formula; symmetry; system; observed; functional; remark; result
YTaO4; P21; -; YTaO4 (C2/c): optical gap 5.0 eV (single crystal, absorption edge from Tauc plots of polarized transmittance); HSE06@PBE; -; calculated smallest direct gap 5.246 eV
Mn-Fe-Ni compound MnFeNi6; No. 123; -; -; SevenNet-0 (machine-learned potential); without LO-TO splitting; top optical phonon 288 cm-1
CoPt2NiSi4; Pm; -; -; PET-OMat-S (machine-learned potential); -; bulk modulus 177 GPa
Mo1 Se2 Te2 Zr1; No. 6; in the unit cell of TiMoSe2Te2; -; revTPSS; -; density of states within about 0.4 eV of the Fermi level 0.634 states/eV per atom
C1 Hf2 Mo1 N2; No. 156; biaxial ε∥ = -1%, (0001) plane; -; PET-OMat-S (machine-learned potential); -; volume 11.3 Å³/atom
Ba2TiNbO6 (barium titanium niobium oxide); No. 123; -; -; DFT-PBEsol; -; "density 6.456 g/cm³; mean distance to the nearest neighbour 2.174 Å; lattice constant a 4.038 Å; lattice constant c 8.066 Å; mean distance from the Ti site to its 6 nearest neighbours 2.018 Å"
In2AlGaN4; Cm; -0.5% biaxial strain in the (100) plane; -; GFN1-xTB (tight binding); -; "energy relative to the unstrained cell 0.501 meV/atom; mean in-plane stress, positive in tension -0.842 GPa"
GaAl5As6; P3m1; -; -; DFT-PBE; -; volume 23.6 Å³/atom
Ge3 Mo2 Si5 W2; No. 6; -; -; DFT-PBEsol; -; density of states within about 0.4 eV of the Fermi level 0.174 states/eV per atom
ordered Ge0.25Si0.75O2; No. 143; biaxial ε∥ = -1%, (0001) plane; -; DFT-r2SCAN; -; volume 15.9 Å³/atom
TaNbMo2Se8 (tantalum niobium molybdenum selenide); -; nanosheet, in-plane uniaxial ε = +0.75%, ⊥ shortest lattice translation; -; GFN1-xTB (tight binding); -; "energy relative to the unstrained cell 0.394 meV/atom; uniaxial stress, positive in tension 0.508 N/m"
Al3 As1 P2; No. 156; [0001] axis strained uniaxially by +1.5%; -; DFT-PBE; -; volume 22.0 Å³/atom
Pt-Cu compound PtCu5; No. 10; -; -; EAM (force field); without LO-TO splitting; top optical phonon 278 cm-1
CdTeMoO6; P-421m; +2.4% biaxial strain in the (001) plane; unstrained CdTeMoO6 (tetragonal, P-421m): band gap 3.59 eV; PBE+D3(BJ); -; calculated band gap 3.09 eV
NbH; I4/mmm; +1.5% biaxial strain in the (001) plane, other dimensions held; -; DFT-PBEsol; -; calculated band gap 0.00 eV
Zr5Sn3Se (zirconium tin selenide); No. 193; biaxial ε∥ = +0.8%, (0001) plane; -; PET-OMAD-S (machine-learned potential); -; "energy relative to the unstrained cell 1.996 meV/atom; mean in-plane stress, positive in tension 1.883 GPa"